Compound  Symmetry  System  Theory  Remark  Result  experiment
rhombohedral arsenic trioxide  R3m  -  HSEsol  -  computed minimum direct energy gap 4.427 eV  As2O3 (monoclinic, P21/c): band gap 4.0 eV
orthorhombic ordered Sr0.5Ca0.5SnO3  Pmc21  at the lattice parameters of SrCaPb2O6  r²SCAN  -  computed minimum direct energy gap 2.024 eV  -
wolframite-type magnesium tungstate  P2/c  -0.8% equibiaxial strain in (001)  HSE06  -  computed minimum direct energy gap 4.954 eV  unstrained MgWO4 (wolframite, monoclinic, P2/c): band gap 4.06 eV
tetragonal ordered Mg0.25Cd0.5Zn0.25Se  P-42m  -  HSEsol  -  computed minimum direct energy gap 2.078 eV; hole eff. mass (directional harmonic avg.) 0.333 mₑ  -
ilmenite-type calcium stannate  -  +1% equibiaxial strain in (0001)  HSE06  -  computed minimum direct energy gap 4.895 eV  -
cubic ordered RbMg0.5Zn0.5F3  Fm-3m  -  DSH  -  computed minimum direct energy gap 11.94 eV  -
cubic beryllium telluride  F-43m  -  r2SCAN0  -  computed minimum direct energy gap 5.403 eV  smallest direct gap 4.1 eV (298 K)
rhombohedral ordered AlP0.5As0.5  R3m  +2.25% biaxial strain parallel to (0001), zero out-of-plane strain  HSE06  -  computed minimum direct energy gap 2.721 eV  -
hexagonal BeCsP  P63/mmc  -  LDA  -  computed minimum direct energy gap 0.624 eV  -
hexagonal ZrSiC2  P63mc  -  PBEsol  -  computed minimum direct energy gap 0.645 eV  -
orthorhombic TaSrNO2  Ima2  -  r²SCAN  -  computed minimum direct energy gap 1.300 eV  TaSrNO2 (tetragonal perovskite, I4/mcm): band gap 2.1 eV (powder, diffuse reflectance)
orthorhombic tungsten trioxide  Pbcn  uniaxially strained by +1% along [100], zero transverse strain  PBEsol  -  computed minimum direct energy gap 1.395 eV  unstrained WO3 (P21/c): smallest direct gap 3.5 eV (direct optical gap, photoelectrochemical)
HgMg5S4Te2  R3  -  HSE06  -  computed minimum direct energy gap 2.233 eV  -
Cs2FeCdC6N6  Fm-3m  at 8 GPa  M11  -  computed minimum direct energy gap 10.79 eV  -
hexagonal Ca3BAsO3  P63/mmc  -  HSE06  -  computed minimum direct energy gap 3.051 eV  -
wurtzite zinc oxide  P63mc  -0.75% equibiaxial strain in (10-10)  PBEsol  -  computed minimum direct energy gap 0.703 eV  unstrained ZnO (P63mc): band gap 3.2 eV (300 K)
rhombohedral magnesium telluride  R3m  +1% equibiaxial strain in (0001)  HSE06  -  computed minimum direct energy gap 3.142 eV  unstrained MgTe (F-43m): band gap 3.67 eV (2 K)
monoclinic CdBr3  C2  -  DD-PBE0  -  computed minimum direct energy gap 4.554 eV  -
orthorhombic Na2RbP  Pmmn  at the lattice parameters of CsNa2P  HSE06  -  computed minimum direct energy gap 0.645 eV  -
AlBiO4  Cmmm  -  LAK  -  computed minimum direct energy gap 0.337 eV  -
CaCuSb  P63/mmc  -  HSE06  doubtful  computed minimum direct energy gap 1.291 eV  -
trigonal yttrium oxyselenide  P-3m1  +3.6% biaxial strain parallel to (0001), zero out-of-plane strain  HSE06  -  computed minimum direct energy gap 3.383 eV  -
tetragonal GaZn2NaO4  I-42m  +1% equibiaxial strain in (110)  HSE12  -  computed minimum direct energy gap 3.823 eV  -
trigonal Zn2BeMgO4  P3m1  -  HISS+SOC  -  computed minimum direct energy gap 4.558 eV  -